DFT results

crystal, symmetry, functional, remark, result, measured
BaCu2Sn2, I4/mmm, r2SCAN meta-GGA, -, mass per unit volume 6.96 g/cm3; E_coh 3.63 eV atom⁻¹; electronic density of states at the Fermi level N(EF) 0.371 per eV per atom, -
Ti5Ge3, P63/mcm, r2SCAN meta-GGA, -, computed Eg 0.00 eV, "band gap 0 eV (metallic, no gap)"
half-Heusler lithium magnesium nitride, -, HSE06 hybrid DFT, -, computed Eg 3.53 eV, "LiMgN (alloy, Fm-3m): band gap 3.3 eV"
Sc2Ba2Ge2O, "I4/mmm, No. 139", r2SCAN+rVV10, -, magnetization M 0.00 μB per atom, -
PbRaO3, "Pm-3m, No. 221", r2SCAN+rVV10, -, mean atomic volume 16.1 Å^3/atom, -
BePtSi, "F-43m, No. 216", "r2SCAN, from the optical spectrum", -, free-carrier plasma energy 8.64 eV, -
CaHF, P42/mmc, the Bethe-Salpeter equation (on r2SCAN's bands), -, "Bethe-Salpeter binding energy Eb of the first singlet exciton 0.880 eV; energy of the first bright exciton relative to the lowest singlet exciton 0.000 meV; splitting between the lowest singlet and the first non-dark singlet 0.000 meV; total oscillator strength f_tot of the first bright exciton 2.61 per nm³; oscillator strength f of the lowest-energy bright exciton, maximized over light polarization 7.8 per nm³", -
ZrHg4Cl5, "Cmmm, No. 65", r2SCAN+rVV10, -, magnetization M 0.00 μB per atom, -
RhTe2, Pa-3, r2SCAN+rVV10, -, mean atomic volume 22.6 Å^3/atom, volume 22.27 Å³/atom (diffraction)
Pb2BaS3, "Cmcm, No. 63", r2SCAN+rVV10, -, mean atomic volume 28.4 Å^3/atom, -
PbBaK2, "Pmmn, No. 59", r2SCAN meta-GGA, -, ΔHf -0.33 eV atom⁻¹, -
Ir2MgSi, "Fm-3m, No. 225", r2SCAN meta-GGA, -, "electrical resistivity due to phonon scattering at 300 K in the direction of highest conductivity, calculated with r²SCAN 6.21 uOhm cm; ratio of the largest to the smallest principal resistivity calculated with r2SCAN 1; phonon-limited resistivity at 77 K from the Ziman formula (r2SCAN) 0.97 uOhm cm; r2SCAN relative temperature coefficient of the electron-phonon resistivity, d(ln ρ)/dT, at 300 K 0.37 % per K; Drude momentum relaxation time at T = 300 K calculated with r²SCAN 48.1 fs; r2SCAN plasma frequency 4.05 eV", -
GaSr2Si3, "P-6m2, No. 187", r2SCAN meta-GGA, -, mean atomic volume 23.3 Å^3/atom, -
zirconium tritelluride, "P2_1/m, No. 11", r2SCAN+rVV10, -, mass per unit volume 6.64 g/cm3; decomposition energy ΔEd (compound minus competing phases) -15 meV/atom; electronic density of states at the Fermi level N(EF) 0.29 per eV per atom, density 6970 kg/m³
ScTe, P4/nmm, r2SCAN+rVV10, -, mass per unit volume 5.71 g/cm3; decomposition energy ΔEd (compound minus competing phases) 59 meV/atom; E_coh 4.66 eV atom⁻¹; electronic density of states at the Fermi level N(EF) 0.61 per eV per atom, "ScTe (hexagonal, P63/mmc): density 5.65 g/cm³ (298 K)"
Sc3CoAg4O8, "R-3m, No. 166", r2SCAN+rVV10, -, magnetization M 0.00 μB per atom, -
Mn3GeS4, "Pm-3m, No. 221", r2SCAN meta-GGA, -, ΔHf -0.83 eV atom⁻¹, -
Cu3CsO2, "P-3m1, No. 164", r2SCAN meta-GGA, -, electronic part of the relative permittivity (εel) 4.49; frequency of the lowest-lying optic mode at the zone centre 43 cm^-1; maximum zone-center phonon frequency with LO-TO splitting 640 cm^-1, -
NaGeBO4, "R3c, No. 161", "HSE06, on the structure from r2SCAN+rVV10, of the electrons alone, at long wavelengths", -, n (HSE06) 1.520; Δn (HSE06) 0.008, -
SnMgLi2Te4, "Pmn2_1, No. 31", r2SCAN+rVV10, -, mass per unit volume 4.25 g/cm3; E_coh 3.06 eV atom⁻¹, -
InMg2B3, "P-3m1, No. 164", "a learned potential, on a structure that the potential relaxed and DFT didn't", -, "V_MLIP (MLIP-relaxed geometry, not DFT-relaxed) 12.64 Å^3/atom; formation energy from a machine-learning potential on its own relaxed structure without DFT relaxation -0.120 eV atom⁻¹; MLIP energy above competing phases (MLIP-relaxed structure, no DFT relaxation) 28 meV/atom", -
Y2BaSe4, "Pnma, No. 62", r2SCAN+rVV10, -, mean atomic volume 28.7 Å^3/atom, -
HgTh2N2S2, P42/nmc, HSE06 hybrid DFT, -, computed smallest direct gap 1.98 eV; mass per unit volume 8.71 g/cm3; decomposition energy ΔEd (compound minus competing phases) 124 meV/atom, -
PtPd3Sr2, "R-3m, No. 166", r2SCAN meta-GGA, -, magnetization M 0.00 μB per atom, -
PSeBr, P21/c, the Bethe-Salpeter equation (on r2SCAN's bands), -, "total oscillator strength f_tot of the first bright exciton 0.51 per nm³; E(S1) − E(T1) 237.6 meV; oscillator strength f of the lowest-energy bright exciton, maximized over light polarization 1.5 per nm³; Bethe-Salpeter binding energy Eb of the first singlet exciton 0.519 eV; energy of the first bright exciton relative to the lowest singlet exciton 137 meV", -
GaTl4LiO4, "I-4, No. 82", r2SCAN meta-GGA, -, mean atomic volume 19.0 Å^3/atom, -
CdI2-type nickel ditelluride, -, r2SCAN meta-GGA, -, electron-phonon resistivity at 300 K 26.0 uOhm cm, -
Mg5Sr, "P6/mmm, No. 191", r2SCAN meta-GGA, -, ΔHf -0.05 eV atom⁻¹, -
BaRb3SbTe, "P-6m2, No. 187", r2SCAN+rVV10, -, mass per unit volume 4.41 g/cm3; E_coh 2.75 eV atom⁻¹, -
AlCuLi2P2, "I-42d, No. 122", r2SCAN meta-GGA, without LO-TO splitting, ω_max(Γ) 477 cm^-1, -
InNa5O4, "Pmmn, No. 59", r2SCAN meta-GGA, -, magnetization M 0.00 μB per atom, -
Li2AuBi2, I41/amd, r2SCAN+rVV10, -, ΔHf -0.29 eV atom⁻¹, -